revTPSS predicts that Hf3C2N (space group No. 12) has a volume of 12.1 Å3/atom.

PBEsol gives AlNbO4 (space group No. 44) (+2% biaxial strain in the (001) plane) a volume of 16.9 Å3/atom.

PET-MAD-S 1.6+D3(BJ) (machine-learned potential) predicts that ordered SnS1.5Se0.5 (space group No. 156) (-3.6% biaxial strain in the (0001) plane) has a volume of 22.7 Å3/atom.

PBE gives Pd4S5F3 (space group Imm2) (at 3 GPa) an electronic density of states near the Fermi level (within about 0.4 eV) of 0.667 states/eV per atom.

r2SCAN+D3(BJ) predicts that Al4N3F3 (space group C2) has a calculated smallest valence-to-conduction band gap at the same k-point of 3.953 eV.

Measurements on unstrained BaTiO3 (P4mm) find a band gap of 3.2 eV. GW (G0W0 from LDA) predicts that rhombohedral BaTiO3 (+3% biaxial strain in the (0001) plane) has a calculated band gap of 4.54 eV.

RPBE gives AuScO2 (space group No. 194) an electron effective mass of 0.63 m0.

vdW-DF-cx gives SnGeS2Se2 (space group No. 6) (+2.4% uniaxial strain along [001], other dimensions held) a calculated band gap of 0.22 eV.

PBEsol predicts that Pd3Pt2NiSi3 (space group No. 6) has an electronic density of states near the Fermi level (within about 0.2 eV) of 0.212 states/eV per atom.

LDA gives Pb4S2SeTe (space group No. 6) (+2.25% biaxial strain in the (100) plane) an elastic strain energy of 5.913 meV/atom and an average in-plane normal stress (+ tensile, − compressive) of 1.449 GPa.

optB88-vdW predicts that ScSnGeSbSe5 (space group No. 156) (-1% biaxial strain in the (0001) plane) (remark: doubtful: it includes the strain energy of another functional's geometry) has an elastic strain energy of 1.360 meV/atom.

When TaAl3 (I4/mmm) is measured, the volume is 15.75 Å³/atom (293 K, diffraction). r2SCAN gives D022 TaAl3 a volume of 15.6 Å3/atom.

Experiment gives Mn0.5Cr0.5O2 (alloy, orthorhombically distorted rutile, CaCl2 type, Pnnm) at ambient pressure a saturation moment per atom of 0.107 μB. PBEsol predicts that CrMnO4 (space group No. 65) (at 5 GPa) has a magnetization M of 0.15 μB/atom.

MS2 gives PbZrBr6 (space group No. 149) (remark: doubtful: it includes the strain energy of another functional's geometry) a heat of formation of -1.36 eV/atom.

PBE+U predicts that TlPbCr2F9 (space group No. 15) has a volume of 15.1 Å3/atom.

PBE gives Al3Nb3N8 (space group No. 6) a calculated band gap of 0.96 eV.

PBEsol gives PtPdSi2 (space group No. 11) (-3% biaxial strain in the (010) plane, other dimensions held) a min. optical phonon freq. at Γ (imag. as negative) of 76.45 cm-1.

PBE gives MnCoNi6 (space group No. 123) (+3% biaxial strain in the (001) plane) a volume of 11.5 Å3/atom.

PET-OMat-S (machine-learned potential) predicts that ordered Hf0.75Zr0.25O2 (space group No. 121) has a volume of 11.3 Å3/atom.

vdW-DF-cx predicts that HfSi2O6 (space group No. 21) has an electron effective mass of 0.56 m0.

PBEsol predicts that Cs2CdSnBr5Cl (space group No. 38) (at 2 GPa) has an a-axis length of 5.563 Å, a unit-cell edge length b of 10.98 Å, a cell parameter along the c axis of 10.71 Å, a mass per unit volume of 4.731 g/cc, a mean nearest-neighbour (NN) spacing of 2.892 Å and a shortest center-to-vertex distance in the Cl coordination polyhedron of 2.543 Å.

r2SCAN+D3(BJ) predicts that HfZrTi2Se8 (space group P3m1) (+1% biaxial strain in the (0001) plane) has a volume of 23.9 Å3/atom.

rigid-ion Morse (force field) gives BaSrTi2O6 (space group Amm2) (+3% biaxial strain in the (001) plane) (remark: doubtful) an elastic strain energy of 14.25 meV/atom and an average in-plane normal stress (+ tensile, − compressive) of 5.882 GPa.

SevenNet-0 (machine-learned potential) predicts that TiIrSi (space group No. 62) (+2.4% uniaxial strain along [010]) has an elastic strain energy of 1.689 meV/atom and a uniaxial stress (tension positive) of 1.586 GPa.

PBE gives CuAgI2 (space group No. 115) (remark: doubtful: it includes the strain energy of another functional's geometry) a heat of formation of -0.27 eV/atom.

PBE gives T2-phase NaNbO3 (+1% biaxial strain in the (110) plane) (remark: doubtful) an electron effective mass of 0.42 m0.

MACE-MPA-0 (machine-learned potential) predicts that Al3As2Sb (space group No. 119) (+0.75% uniaxial strain along [001]) has a volume of 25.3 Å3/atom.

PET-OMat-S (machine-learned potential) predicts that CrFePt2 (space group No. 123) has a volume of 13.3 Å3/atom.

rev-vdW-DF2 predicts that ordered Zr0.5Ti0.5Ge (space group No. 166) (+1.6% uniaxial strain along [0001]) has an electronic density of states near the Fermi level (within about 0.2 eV) of 0.288 states/eV per atom, an average Fermi velocity of 3.818 10⁵ m/s, an elastic strain energy of 0.743 meV/atom and a uniaxial stress (tension positive) of 0.678 GPa.

PBEsol predicts that AlInGa2O6 (space group No. 164) has a Debye temperature derived from elastic moduli of 543.6 K.

PBE predicts that PtPdNi2Si4 (space group No. 6) (-1.2% biaxial strain in the (001) plane) has a distance from Ni to its farthest first-shell neighbor of 2.835 Å and an out-of-plane strain ε_⊥ for the (001) orientation of 1.246 %.

PBE gives orthorhombic La2Ti2O7 (space group No. 36) (-2.25% biaxial strain in the (001) plane) a distance from La to its farthest first-shell neighbor of 2.734 Å and an out-of-plane strain ε_⊥ for the (001) orientation of 3.568 %.